Calculations on the (1 1 0) facet of LiGaSe2 [I-42d] (10.4 Å film) with r²SCAN yield a specific surface energy of 0.5 J/m². With SevenNet-l3i5 (machine-learned potential), we obtain for K2PbPCl [Cmmm] (remark: doubtful: it relaxed to a cell whose proportions differ from the given one's by over 8%) an E_f of -0.7 eV atom⁻¹. Calculations on the (0 1 0) facet of InGa4P5 [Cm] (3.9 Å film) with r²SCAN yield a specific surface energy of 0.7 J/m². With r²SCAN, we obtain for the (1 1 0) facet of L10 CoPt [P4/mmm] (9.5 Å film) an average DOS within approximately ±0.2 eV of the Fermi level of 0.770 states/eV per atom, a degree of spin polarisation around E_F of -51.53 % and a largest single-site spin moment (m_max) of 2.259 μ_B. Calculations on the (1 1 1) facet of Rh (6.5 Å film) with GGA-PBEsol yield an average DOS within approximately ±0.2 eV of the Fermi level of 1.654 states/eV per atom. Calculations on a freestanding sheet of TiSeTe [P3m1] (2 layers) with rev-vdW-DF2 yield an average DOS within approximately ±0.2 eV of the Fermi level of 0.388 states/eV per atom. Calculations on EuCo9Si2 [I4_1/amd] with r²SCAN (remark: doubtful) yield an average DOS within approximately ±0.4 eV of the Fermi level of 1.373 states/eV per atom and a degree of spin polarisation around E_F of -5.31 %. With DFT-LDA, we obtain for a neutral H interstitial in Cr2O3 [R-3c] (40-atom cell, Cr-rich) (remark: doubtful: it includes the strain energy of another functional's geometry) an E_form of 1.3 eV. Calculations on a freestanding sheet of SnSSe [P3m1] (2 layers) with optB88-vdW (remark: doubtful) yield an EA of 5.4 eV. Calculations on MgZnRh4O8 [F-43m] with r²SCAN yield a calculated E_gap of 1.2 eV. With GGA-PBE, we obtain for InGaNAs [R3m] (under -1% of biaxial strain in the (0001) plane (on the ordered crystal's own axes)) a unit cell dimension a of 3.774 Å and a c of 18.87 Å. With GFN1-xTB (tight binding), we obtain for Ga3Al2As3P2 [Cm] an average volume per atom of 22 A^3/atom. Calculations on the (0001) facet of hexagonal Ni3Sn (4.3 Å film) with GGA-PBEsol (remark: doubtful: it includes the strain energy of another functional's geometry) yield a specific surface energy of 1.7 J/m². Calculations on MnBi2Te4 [R-3m] with PBE+D3(BJ) yield a harmonic mean of the directional hole effective masses of 0.078 mₑ and a largest single-site spin moment (m_max) of 4.170 μ_B. Experiment gives MnBi2Te4 (R-3m) an ordered moment of 4.04 μB (for Mn, 10 K, neutron powder diffraction). With PET-OMat-S (machine-learned potential), we obtain for CoAg [P-6m2] a c44 of 32.19 GPa. Calculations on the (11-20) facet of MgGeN2 [P3m1] (9.6 Å film) with MS2 yield a calculated E_g (direct) of 0.979 eV. When MgGeN2 (Pna21) is measured, the band gap is 4.28 eV (film, optical transmittance). With GGA-PBEsol, we obtain for the (11-20) facet of Ga2AlAs2Sb [P3m1] (6.2 Å film) an ionization potential of 5.0 eV. With MACE-MPA-0+D3(BJ) (machine-learned potential), we obtain for Hf2AsO2Cl [P21] an E_f of -2.4 eV atom⁻¹. Calculations on a freestanding sheet of MoSTe [R3m] (1 layer) with DFT-LDA yield a m_e* of 0.66 mₑ. With RPBE, we obtain for a (111) thin film of Mg3Cd (about 13 Å thick, with Al for the outermost Cd) (remark: doubtful) an average DOS within approximately ±0.2 eV of the Fermi level of 0.419 states/eV per atom. With GGA-PBE, we obtain for Al substituting for Si in GeSi2O6 [C2] (12.5% Al) a total spin magnetic moment of the cell of 1 μ_B and a largest single-site spin moment (m_max) of 0.121 μ_B. With GGA-PBE, we obtain for the (1 0 1) facet of CuAl2-type Zr2Ni (4.1 Å film) an average DOS within approximately ±0.2 eV of the Fermi level of 1.249 states/eV per atom. With rigid-ion Morse (force field), we obtain for Zr3SnO8 [I-42m] (remark: doubtful: the reference from which the result counts may be unsound) an energy relative to the composition-weighted average of SnO2 and ZrO2 in their P42/nmc forms of 20.48 meV/atom. With PET-MAD-S 1.6 (machine-learned potential), we obtain for Mg2Y4Ge3Sb [Amm2] a shear modulus (VRH average) of 45.76 GPa, a Young's modulus E in the Hill approximation of 111.2 GPa, a highest zone-center phonon frequency of the computed cell of 255.3 cm^-1 and an energy relative to the composition-weighted average of MgY2Ge2 and MgY2Sb2 in their P4/mbm forms of 24.60 meV/atom.